Q: What does HSE06 hybrid DFT give for TiSi₂C₃ (space group P3m1)?
A: The calculated lowest direct bandgap is 2.062 eV.

Q: What does HSE06 hybrid DFT give for Ga₂SeTe₂ (space group Imm2) ((001) biaxial strain, ε = +3%)?
A: The calculated lowest direct bandgap is 1.789 eV.
When unstrained Ga2SeTe2 (defect zincblende, vacancies without long-range order, F-43m) is measured, the band gap is 1.27 eV (optical transmission and reflectance).

Q: What does r2SCAN+D3(BJ) give for zinc hexafluorostannate (space group R-3)?
A: The calculated lowest direct bandgap is 4.678 eV.

Task: estimate the HSE06 hybrid DFT result for YMoN₃ (space group Cmcm).
Answer: calculated lowest direct bandgap 1.811 eV

Task: estimate the HSE06 hybrid DFT result for In3As2Sb (space group Cmc21).
Answer: calculated lowest direct bandgap 0.183 eV

Task: estimate the HSE06 hybrid DFT result for AsPO₄ (space group Cmcm).
Answer: calculated lowest direct bandgap 5.614 eV and hole effective mass mh* harmonically averaged over directions 0.719 m0

Task: estimate the HSEsol result for Na2TaBiO6 (space group R3) (at 8 GPa).
Answer: calculated lowest direct bandgap 3.523 eV

Task: estimate the rSCAN result for CsMg₄Bi₃ (space group P4/mmm).
Answer: calculated lowest direct bandgap 1.136 eV

Task: estimate the HSE06 hybrid DFT result for RbBiSe2 (space group R-3m).
Answer: calculated lowest direct bandgap 2.132 eV

Q: What does GW (G0W0@PBE) give for GaAl₂Sb₃ (space group C222₁)?
A: The calculated lowest direct bandgap is 1.409 eV.

Q: What does GW (G0W0@PBE) give for hexagonal trisodium antimonide?
A: The calculated lowest direct bandgap is 1.047 eV.
Measurements on it find a band gap of 1.1 eV (hexagonal, n-type photocathode).

Task: estimate the rVV10 result for Ti₂Sn₃S₇Se₃ (space group P3m1) (+1.5% [11-20] uniaxial strain, lateral dimensions fixed) (remark: doubtful: the cells may differ in a second way, such as a distortion that only some of them made, so their differences needn't come from the stated change).
Answer: calculated lowest direct bandgap 0.325 eV

Task: estimate the B1WC result for strontium zincate (space group Cmcm) (cell parameters taken from BaZnO₂).
Answer: calculated lowest direct bandgap 2.886 eV
In the lab, SrZnO2 (Pnma) shows a band gap of 3.95 eV (nanostructure, optical absorption edge).

Task: estimate the r2SCAN0 result for CsZnAs (space group C2/m).
Answer: calculated lowest direct bandgap 2.595 eV

Task: estimate the HSE06 hybrid DFT result for Rb₂YScS₄ (space group P-3m1).
Answer: calculated lowest direct bandgap 3.689 eV

Q: What does DFT (PBEsol) give for hafnium zirconate (space group I-4m2) ((001) biaxial strain, ε = -1.5%)?
A: The calculated lowest direct bandgap is 4.408 eV.

Q: What does HSE06 hybrid DFT give for BaB₂GeO₆ (space group R-3) ([0001] axis strained uniaxially by -0.75%)?
A: The calculated lowest direct bandgap is 6.312 eV.

Task: estimate the HSE06 hybrid DFT result for MgNiTh2N4 (space group Pmm2) (+3% shear strain between [001] and [100]) (remark: doubtful).
Answer: calculated lowest direct bandgap 0.874 eV

Task: estimate the DFT (PBEsol) result for FrCsAgInCl6 (space group F-43m).
Answer: calculated lowest direct bandgap 0.786 eV

Q: What does HSE06 hybrid DFT give for Al₂AsSb (space group P3m1) (at p = 1 GPa)?
A: The calculated lowest direct bandgap is 1.020 eV.

Task: estimate the vdW-DF-C09 result for LaAuO₂ (space group R-3m).
Answer: calculated lowest direct bandgap 2.672 eV

Q: What does HSE06 hybrid DFT give for Cd₂Zn₃S₅ (space group R3m)?
A: The calculated lowest direct bandgap is 2.456 eV.

Q: What does DSH give for scandium orthoniobate (space group C2/m) ((001) biaxial strain, ε = +1.6%)?
A: The calculated lowest direct bandgap is 6.697 eV.
In the lab, ScNbO4 (P2/c) shows an optical gap of 4.8 eV (from a fit with excitons, not a Tauc plot, at room temperature, by diffuse reflectance, on a powder).

Task: estimate the HSE06 hybrid DFT result for CdZn₃S₃Te (space group P3m1) (at p = 1 GPa).
Answer: calculated lowest direct bandgap 1.147 eV

Q: What does r2SCAN0 give for Ga2AsSb (space group P3m1)?
A: The calculated lowest direct bandgap is 0.972 eV.
As measured, GaAs0.5Sb0.5 (alloy, F-43m) has a band gap of 0.81 eV.

Task: estimate the HSE06 hybrid DFT result for Ag4TeS7 (space group P1) (+2.4% biaxial strain in the (001) plane).
Answer: calculated lowest direct bandgap 2.381 eV

Task: estimate the HSE06 hybrid DFT result for Al₂B₃N₅ (space group I-4m2) ((100)-plane biaxial strain: +2%, cell clamped out of plane).
Answer: calculated lowest direct bandgap 4.549 eV, total energy per atom referenced to zero strain 14.37 meV/atom and mean in-plane stress σ∥ (positive = tensile) 15.08 GPa

Q: What does r2SCAN+D3(BJ)-ATM+SOC give for TlMgRhI₆ (space group P312)?
A: The calculated lowest direct bandgap is 1.308 eV.

Q: What does HSE06 hybrid DFT give for Ba₂SnF₆ (space group Immm)?
A: The calculated lowest direct bandgap is 5.694 eV.

Task: estimate the GW (G0W0@r2SCAN) result for Cu3TaS3Se (space group R3m).
Answer: calculated lowest direct bandgap 3.017 eV

Q: What does rVV10 give for TaGaSeCl₄ (space group C2) ([100] axis strained uniaxially by -3%)?
A: The calculated lowest direct bandgap is 1.884 eV.

Task: estimate the HSE06+D3(BJ) result for strontium dichloride (space group P-3m1).
Answer: calculated lowest direct bandgap 6.467 eV
In the lab, SrCl2 (Fm-3m) shows a band gap of 7.5 eV (Cl K and L2).